Task: estimate the PET-OMat-S (machine-learned potential) result for Mo3Cr2 (P4/mmm).
Answer: mean atomic volume 14.2 Å3/atom

Task: estimate the DFT-PBEsol result for Sc3GaSe3S3 (R3).
Answer: mean atomic volume 21.5 Å3/atom

Task: estimate the DFT-HSE06 result for ZrPdGa (P6_3/mmc).
Answer: mean atomic volume 17.1 Å3/atom

Task: estimate the DFT-PBEsol result for CoTiCl6 (R-3).
Answer: mean atomic volume 20.5 Å3/atom

Task: estimate the r2SCAN+D3(BJ)-ATM result for In8As7Sb (P-4m2) ((001) in-plane biaxial strain of +2.4%).
Answer: mean atomic volume 29.5 Å3/atom

Q: What does DFT-PBEsol give for Ti2PtNiSi2 (R3m) (uniaxial strain ε = +1.2% along [11-20])?
A: The mean atomic volume is 15.4 Å3/atom.

Q: What does r2SCAN+D3(BJ)-ATM+SOC give for C4H5Br3O3 (P-1) (under 6 GPa pressure)?
A: The mean atomic volume is 10.8 Å3/atom.

When CeCu2Si2 (I4/mmm) at ambient pressure is measured, the volume is 16.59 Å³/atom (198 K, diffraction).
Q: What does DFT-PBEsol give for CeCu2Si2 (I4/mmm) (under 12 GPa pressure)?
A: The mean atomic volume is 14.6 Å3/atom.

Task: estimate the GFN1-xTB (tight binding) result for In4AlP4Sb (Imm2).
Answer: mean atomic volume 26.4 Å3/atom

Task: estimate the MACE-MPA-0 (machine-learned potential) result for PtNi2Si4 (R-3m).
Answer: mean atomic volume 13.9 Å3/atom

Q: What does r2SCAN+D3(BJ) give for SnZrS2Se2 (C2/m)?
A: The mean atomic volume is 24.8 Å3/atom.

Task: estimate the r2SCAN+rVV10 result for HfTi2SSe5 (P3m1).
Answer: mean atomic volume 22.7 Å3/atom

In experiments on ScGa2 (Imma), the volume is 18.06 Å³/atom (diffraction).
Task: estimate the DFT (LDA) result for ScGa2 (P6/mmm).
Answer: mean atomic volume 16.6 Å3/atom

Task: estimate the DFT-PBEsol result for Lu2BiO2 (I4/mmm) (under 16 GPa pressure).
Answer: mean atomic volume 16.1 Å3/atom

Q: What does DFT-HSE06 give for Zr2TiZn3 (P4/mmm)?
A: The mean atomic volume is 17.4 Å3/atom.

Q: What does DFT-PBEsol give for In2GaS (Cmcm) ((010) in-plane biaxial strain of -3%)?
A: The mean atomic volume is 21.4 Å3/atom.